Experiment gives unstrained CdS (P63mc) a volume of 25.12 Å³/atom (diffraction).
Q: What does DFT (PBEsol) give for wurtzite CdS [P6_3mc, no. 186] (-1% (10-10) biaxial strain)?
A: The volume is 24.6 Å³/atom.

Q: What does DFT (PBEsol) give for orthorhombic YCl3 [Pmmn, no. 59]?
A: The mean electron effective mass is 0.96 m_e.

Task: estimate the optB88-vdW result for alpha-PbO2-type SnO2 [Pbcn] (-3% biaxial strain in the (100) plane).
Answer: hole mass (harmonic mean over directions) 1.249 m_e

In the lab, Ne (solid, Fm-3m) shows an electron mass of 0.5 m_e (from Wannier series of CH3I impurity, impurity exciton spectra).
Q: What does rMS-RPBEl give for cubic Ne [Im-3m, no. 229]?
A: The mean electron effective mass is 0.78 m_e.